Simulation summary

Task: estimate the HSE06 hybrid DFT result for a neutral V_I center (next to 4 Na and 2 Rb) in monoclinic ordered Rb0.2Na0.8I in C2/m (30-atom supercell, elemental reference states) (remark: doubtful: it includes the strain energy of another functional's geometry).
Answer: formation energy 3.7 eV

Q: What does SCAN+rVV10 give for cubic SnSrF6(001) surface in Fm-3m (13.1-Å-thick slab) (remark: doubtful: it includes the strain energy of another functional's geometry)?
A: The surface energy is 0.3 J/m2.

Task: estimate the HISS result for the (10-10) surface of InAl2P2As in P63mc (3.5 Å film).
Answer: theoretical band gap 2.9 eV

Measurements on bulk WP (Pnma) find a band gap of 0 eV (a metal, no gap).
Task: estimate the HSE06 hybrid DFT result for orthorhombic WP(010) surface (9.7-Å-thick slab).
Answer: theoretical band gap 0.0 eV

Q: What does DFT-LDA give for rhombohedral Hf2Mg3(11-20) surface in R-3m (7.9-Å-thick slab)?
A: The work function is 3.1 eV.

Q: What does HSE06 hybrid DFT give for trigonal Co2N in P-31m?
A: The theoretical band gap is 0.0 eV.

Task: estimate the HSE06 hybrid DFT result for a (10-10) film of GdLa2O3 (about 9 Å thick (on the ordered crystal's own axes), with Y for the outermost La).
Answer: density of states within about 0.2 eV of the Fermi level 0.211 states/eV per atom, spin polarisation near the Fermi level -18.05 % and largest spin moment on one atom 7.005 μB

Task: estimate the DFT (PBEsol) result for a neutral C_i center in tetragonal In8NiMg2 in P4/mmm (calculated in a cell of 33 atoms).
Answer: density of states within about 0.4 eV of the Fermi level 0.417 states/eV per atom

In the lab, WMgO4 (P2/c) shows an optical gap of 4.17 eV (at an unstated temperature, by ultraviolet–visible spectroscopy, on a sample made by solid-state reaction).
Q: What does TM give for an Y_Mg center in wolframite-type WMgO4 (1 out of 4)?
A: The theoretical widest gap near the Fermi level is 3.358 eV and the theoretical gap between filled and empty levels is 0.277 eV.

Task: estimate the r2SCAN meta-GGA result for orthorhombic Sn2In3Au3(110) surface in Pmm2 (4.8-Å-thick slab).
Answer: work function 4.5 eV

Task: estimate the DFT (PBEsol) result for tetragonal NiPt2Co2Fe5(110) surface in P4mm (3.8-Å-thick slab).
Answer: net magnetic moment 2.0 μB/atom

Q: What does DFT (PBEsol) give for the (001) surface of Sr4Ag in I4/m (4.0 Å film) (remark: doubtful)?
A: The density of states within about 0.2 eV of the Fermi level is 0.868 states/eV per atom.